Simulation summary

Formula; Symmetry; Theory; Result; expt.
SrCsPSe₄; #62; r2SCAN+rVV10; calculated band gap 2.01 eV; -
Rh₃Ca₄H₁₂; #229; linear response in r2SCAN; electron-phonon coupling constant λ 0.18; -
delta-lithium aluminate; -; DFT-r2SCAN; "density 3.53 g cm⁻³; formation energy ΔEcp relative to the most competing phases 31 meV/atom; cohesive energy of the solid 5.65 eV per atom"; density = 3.51 g/cm³ (δ)
Ga₂InSe₃; #12; r2SCAN+rVV10 with independent particles and HSE06's gap, where absorption reaches 1 per μm; photon energy at α = 1 × 10⁴ cm⁻¹ 1.61 eV; -
Nb2CAs MAX phase; P63/mmc; DFT-r2SCAN; "density 7.88 g cm⁻³; formation energy ΔEcp relative to the most competing phases -6 meV/atom; cohesive energy of the solid 6.59 eV per atom; density of states at the Fermi level 0.33 per eV per atom"; density = 8.05 g/cm³
rock-salt TaC; Fm-3m; DFT-r2SCAN; heat of formation -0.69 eV per atom; formation enthalpy = -144.7 kJ/mol (298 K)
TlNbO₃ (thallium niobate); #227; DFT-HSE06; calculated direct band gap 2.02 eV; -
AgYO₂; #194; a calculation of effective masses (r2SCAN on HSE06's structure, without spin-orbit coupling); "smallest principal effective mass of holes 1.23 m₀; mh* along the heaviest direction 2.02 m₀; splitting between the top two valence bands at the VBM 0.49 eV; smallest splitting between the lowest and next conduction bands near the conduction band minimum 1.38 eV; closest approach in energy of the top valence band to the next lower band around the VBM 0.19 eV; energy separation between the CBM and the opposite-spin conduction band edge 0.00 eV"; -
TlRbCl₂; #38; DFT-r2SCAN; heat of formation -1.69 eV per atom; -
YTl6H; P4/nmm; r2SCAN+rVV10, from the Fermi surface; mean plasma energy ħω_p 4.74 eV; -
LaBi3S6; Pmn21; DFT-HSE06; calculated direct band gap 2.11 eV; -
NbOI₂ (niobium oxide diiodide); #5; optB86b-vdW; calculated direct band gap 0.70 eV; -
Sb2O3; Cmc21; HSE06+D3; "calculated direct band gap 3.78 eV; density 5.84 g cm⁻³; formation energy ΔEcp relative to the most competing phases 20 meV/atom"; "Sb2O3 (Pccn): optical gap = 3.32 eV (taking the transition as direct, at an unstated temperature, by diffuse reflectance, on a powder); Sb2O3 (orthorhombic, Pccn): density = 5.7 g/cm³ (approximate)"
MgLi₆Cl₈ Suzuki phase; -; DFT-r2SCAN; magnetic moment 0.00 μB/atom; -
InCdPdCe; #216; DFT-PBE; "largest site-resolved magnetic moment 0.68 μ_B; net magnetization 0.00 T; magnitude of the spin polarisation P at the Fermi energy 0.0 %; min(E_non-FM) − EFM -23 meV per magnetic atom"; -
BiSeI (bismuth selenoiodide); #62; r2SCAN, of the electrons alone, at long wavelengths; "birefringence 0.392; n 3.221"; -